Computed values

Q: What does DFT (LDA) give for AsIn₅P₄ (R3m, no. 160)?
A: The isotropic shear modulus μ (Hill approximation) is 32.53 GPa, the polycrystalline Young's modulus (Hill) is 84.27 GPa, the c11 is 119.2 GPa and the c12 is 46.77 GPa.

When bulk Ge2Sb2Te5 (hexagonal, P-3m1) is measured, the optical gap is 0.5 eV.
Q: What does DFT-PBEsol give for the (110) surface of Ge₂Sb₂Te₅ (P1̄, no. 2) (10.1 Å slab)?
A: The calculated E_g is 0.24 eV.

As measured, Ni (Fm-3m) has an ordered moment of 0.62 μB (for Ni, neutron scattering) and a plasma energy of 4.9 eV. As measured, Ni (Fm-3m) has a product of resistivity and mean free path of 18.3 10⁻¹⁶ Ω m² (film, 295 K, by Fuchs' model, Fuchs-Sondheimer fit of resistivity against thickness).
Task: estimate the DFT-PBEsol result for Ni.
Answer: density of states within about 0.4 eV of the Fermi energy 1.500 states/eV per atom, spin polarization ratio near the Fermi energy -68.44 %, maximum spin magnetic moment on a single atom 0.649 μB, polarization-averaged intraband plasma energy 7.316 eV and direction-averaged ρλ 3.871 10⁻¹⁶ Ω m²

Task: estimate the DFT-r2SCAN result for the neutral antimony self-interstitial in Al₆As₄PSb (C222, no. 21) (supercell of 24 atoms).
Answer: maximum change in position of a host atom 1.479 Å

Q: What does DFT-r2SCAN give for RhNiAs (P4/nmm)?
A: The density of states within about 0.2 eV of the Fermi energy is 0.145 states/eV per atom.

Measurements on Sb2Te3 (rhombohedral, R-3m) find a formation enthalpy of -56.5 kJ/mol (298 K).
Task: estimate the MACE-MPA-0 (machine-learned potential) result for Sb2Te3 (Immm).
Answer: formation energy per atom -0.03 eV atom⁻¹

Task: estimate the DFT-PBE result for the (101̄0) surface of Ru (11.6 Å slab) (remark: doubtful: it includes the strain energy of another functional's geometry).
Answer: specific surface energy 2.97 J m⁻²

Task: estimate the SevenNet-0 (machine-learned potential) result for BiO₂Y₂ (I4/mmm, no. 139).
Answer: volume 20.8 Å3/atom

Q: What does DFT-PBE give for Al₅As₄GaSb₂ (P1, no. 1)?
A: The volume is 25.6 Å3/atom.

Task: estimate the r2SCAN+rVV10 result for Li₂MnN₂ (P3̄m1, no. 164).
Answer: maximum spin magnetic moment on a single atom 2.670 μB

Q: What does DFT-r2SCAN give for Sn4S5TeSe2 (Cm)?
A: The K_0 is 41 GPa.

Task: estimate the PET-OMat-S+D3(BJ) (machine-learned potential) result for substitutional carbon on the arsenic site (site 5 of 6) in As₃Ga₂In (P3m1, no. 156) (sublattice concentration 1/18).
Answer: energy of substitution 2.13 eV

Task: estimate the DFT-PBEsol result for the (112̄0) surface of Al₂AsInP₂ (P3m1, no. 156) (4.0 Å slab).
Answer: calculated minimum vertical band gap 2.063 eV

Task: estimate the DFT-PBEsol result for a sheet of Si3As2P.
Answer: CBM depth below vacuum 4.00 eV

Experimentally, GeO2 (amorphous) has a density of 3.629 g/cm³.
Task: estimate the DFT-PBE result for GeO₂ (R32, no. 155).
Answer: lattice constant a 8.527 Å, lattice constant c 8.420 Å and mass per unit volume 2.949 g/cm3

Measurements on MgO (Fm-3m) find a mean surface energy of 1.04 J/m² (powder, heat of solution).
Q: What does rigid-ion Morse (force field) give for the (110) surface of MgO (14.9 Å slab)?
A: The specific surface energy is 2.02 J m⁻².

Task: estimate the PBE+D3(BJ) result for Se₄TiZr (P2/m, no. 10).
Answer: lattice constant a 5.930 Å, b lattice parameter 3.613 Å, lattice constant c 6.265 Å, mass per unit volume 5.629 g/cm3, mean nearest-neighbor separation 2.585 Å and β (conventional cell) 90.07 deg

Q: What does WC give for substitutional sulfur on the fluorine site in FLi (sublattice concentration 1/27)?
A: The total spin magnetic moment of the cell is 1 μB and the maximum spin magnetic moment on a single atom is 0.444 μB.

Q: What does SCAN give for TaP (P-6m2) (remark: doubtful: it includes the strain energy of another functional's geometry)?
A: The formation energy per atom is -0.96 eV atom⁻¹.

Q: What does PW91 give for substitutional tin on the phosphorus site (site 2 of 5) in Al₄As₃Ga₄P₅ (Cm, no. 8) (sublattice concentration 1/10) (remark: doubtful: the moment doesn't fit the electron count, so bands are partly filled on this k-mesh)?
A: The total spin magnetic moment of the cell is 0.556 μB and the maximum spin magnetic moment on a single atom is 0.088 μB.

Q: What does DFT-r2SCAN give for Hf3CN2 (C2/m)?
A: The density of states within about 0.4 eV of the Fermi energy is 0.237 states/eV per atom.

Q: What does DFT-PBE give for a neutral missing lithium atom in LiO₃Ta (Cmcm, no. 63) (supercell of 30 atoms)?
A: The mean radial shift ⟨Δr⟩ of the defect's first neighbours (negative if inward) is 0.172 Å and the maximum change in position of a host atom is 0.281 Å.

Task: estimate the PBE+D3(BJ) result for I substituting for Te (site 1 of 2) in Pt3Se4Te2 (P3m1) (1 in 8).
Answer: density of states within about 0.4 eV of the Fermi energy 0.349 states/eV per atom

Task: estimate the HSE06@PBE result for the (010) surface of O₄SiSn (Cmmm, no. 65) (12.9 Å slab).
Answer: CBM depth below vacuum 5.17 eV